When the hcp titanium(0001) surface (9.2 Å film) is calculated with PBEsol, the WF is 4.55 eV. Experimentally, it has a work function of 4.45 eV ((0001) face).
When the HfTiSi₂(010) surface (Pmc2₁) (5.1 Å film) is calculated with PBE, the WF is 4.12 eV.
When the WMo(010) surface (Cmme) (8.9 Å film) is calculated with PBEsol, the WF is 4.79 eV.
When the CoRuAl₂(110) surface (P4/mmm) (8.2 Å film) is calculated with PBEsol, the WF is 4.86 eV.
When the CoPtNi(001) surface (P2/m) (12.8 Å film) is calculated with vdW-DF-cx, the WF is 4.97 eV.
When the 4H-copper(0001) surface (P6₃/mmc) (10.4 Å film) is calculated with MS2 (remark: doubtful: the k-mesh, or the interpolation on it, may be too coarse), the WF is 4.97 eV. When Cu (Fm-3m) is measured, the work function is 4.7 eV (photoelectric).
We ran LDA on a 2D sheet of C₂As₂Te and found that its WF is 4.89 eV.
We ran LDA on the MnP-type palladium monosilicide(100) surface (Pnma) (11.1 Å film) and found that its WF is 4.97 eV.